First-principles data

* ThCoSi3 in I4mm, neutral Th-on-Co antisite, 25-atom cell, from the pure elements: DFT (LDA) (remark: doubtful: it includes the strain energy of another functional's geometry) formation energy 6.80 eV
* orthorhombic Si₂CGe(100) surface in Pmn2₁, 6.8 Å film: DFT (r2SCAN) (remark: doubtful: it includes the strain energy of another functional's geometry) surface energy 1.25 J/m²
* orthorhombic iron diantimonide(001) surface in Pnnm, 6.6 Å film: DFT (PBE) calculated band gap 0.00 eV; vs lab value: bulk FeSb2 (Pnnm): band gap = 0.05 eV
* cubic CsRbTeBr₆ in F4̄3m, neutral point defect Va_Te, 36-atom cell: PBE0@PBE calculated gap between filled and empty levels 2.428 eV, net spin moment of the cell 2 μB, largest spin moment on one atom 0.508 μB
* monoclinic CdBiS₂I in C2/m: DFT (r2SCAN) (remark: doubtful) hole mass (harmonic mean over directions) 0.581 m_e
* Al2Se3 in Cc: CHGNet 0.3.0 (machine-learned potential) volume 25.6 Å³ per atom; vs lab value: volume = 24.63 Å³/atom (diffraction)
* rhombohedral ordered Ge₀.₅Sn₀.₅S₀.₅Te₀.₅(112̄0) surface in R3m, 8.3 Å film: HSE06@PBE calculated smallest direct gap 1.476 eV
* orthorhombic ordered Zr₀.₅Ti₀.₅Si in Pmn2₁, point defect Ge_Si (next to 2 Si, 3 Ti and 4 Zr), 1 in 16: DFT (PBEsol) substitution energy 0.34 eV